Simulation summary

According to SCAN+rVV10, trigonal Br2 Cl4 Ge3 (P-3m1) has a me* of 0.55 m0.
According to vdW-DF-C09, tetragonal Co1 Ni1 Si1 (P4/nmm) (remark: doubtful: it includes the strain energy of another functional's geometry) has an enthalpy of formation of -0.4 eV/atom.
At the hybrid DFT (HSE06) level, tetragonal Au7 Li1 (I4/mmm) (keeping the Au7Cu lattice) (remark: doubtful) shows a near-Fermi-level density of states (DOS, window half-width ≈ 0.2 eV) of 0.240 states/eV per atom.
According to MACE-MPA-0 (machine-learned potential), Ni5Cu7 (P3m1) has an enthalpy of formation of 0.0 eV/atom.
According to evGW0@r²SCAN, monoclinic Be1 Mg1 S6 Zn4 (Cm) (under uniaxial strain of +2% in the [100] direction, other dimensions fixed) has a calculated lowest direct bandgap of 4.326 eV.
At the rVV10 level, triclinic C4H5N3O2 (P1) shows a calculated lowest direct bandgap of 1.943 eV.
At the MACE-MPA-0 (machine-learned potential) level, cubic Ag1 Ti7 (Fm-3m) (remark: without LO-TO splitting) shows a highest-frequency Γ mode without LO–TO splitting of 184 cm-1.
At the DFT (r2SCAN) level, hexagonal B4 Co3 Ir3 Sc2 (P6/mmm) shows a near-Fermi-level density of states (DOS, window half-width ≈ 0.4 eV) of 0.403 states/eV per atom, a spin polarisation in the vicinity of the Fermi level of 19.77 % and a largest single-site spin moment (m_max) of 0.728 μ_B.
At the DD-PBE0 level, tetragonal Cd1 Pb4 Se5 (I4/mmm) (+2% equibiaxial strain in (110), other strain components zero) shows a calculated lowest direct bandgap of 0.972 eV.
According to DFT (LDA), hexagonal Ge1 S1 Se1 (P6_3mc) has an elastic constant C44 of 15.64 GPa and a Hill-averaged Poisson ratio of 0.285.
According to DFT (r2SCAN), YScCTe (P63mc) has a V/N of 20 Å^3/atom.
According to DFT-PBEsol, TaNb6Co6 (R-3m) has a V/N of 14 Å^3/atom.
According to r²SCAN+D3(BJ)-ATM, SC16 GaAs has a V/N of 21 Å^3/atom. Measurements on GaAs (F-43m) find a volume of 22.59 Å³/atom (diffraction).
According to DFT-PBEsol, Ta4InGa (C2/m) (-1% biaxial strain in the (001) plane) has a V/N of 18 Å^3/atom.
At the hybrid DFT (HSE06) level, rhombohedral Cd3 Mg2 S3 Se2 (R3m) shows a V/N of 26 Å^3/atom.
At the PET-OMat-S (machine-learned potential) level, rhombohedral Li2 O6 Se1 Si1 (R3) shows a lowest q = 0 optical phonon frequency ν_opt (minus sign if imaginary) of 249.4 cm-1.
At the DFT (r2SCAN) level, La4Ni3O8 (I4/mmm) (at 8 GPa) shows a V/N of 13 Å^3/atom. Experiment gives La4Ni3O8 (I4/mmm) at ambient pressure a volume of 13.72 Å³/atom (diffraction).
At the DFT-PBEsol level, orthorhombic La4 Pt1 Se3 (Cmmm) shows an enthalpy of formation of -1.8 eV/atom.
At the DFT (r2SCAN) level, Ga7N3As3Sb (Imm2) (-1% uniaxial strain along [100]) shows a V/N of 18 Å^3/atom.
According to r²SCAN+D3(BJ), rhombohedral As2 S2 Se1 (R3m) (remark: doubtful) has a hole eff. mass (directional harmonic avg.) of 1.199 m0.
According to hybrid DFT (HSE06), Ag2SiO3 (P212121) (+1.6% uniaxial strain along [010], other dimensions held) has a calculated energy band gap of 2.1 eV.
At the TASK level, monoclinic C6HCl2N3O6 (C2) (at a pressure of 1.5 GPa) (remark: doubtful) shows a me* of 4.81 m0.
According to rVV10, γ-glycine (C2H5NO2) (at a pressure of 4 GPa) has a me* of 2.15 m0.
At the B1WC level, cubic Al1 Ir1 Mg1 Ti1 (F-43m) shows a B0 of 169 GPa.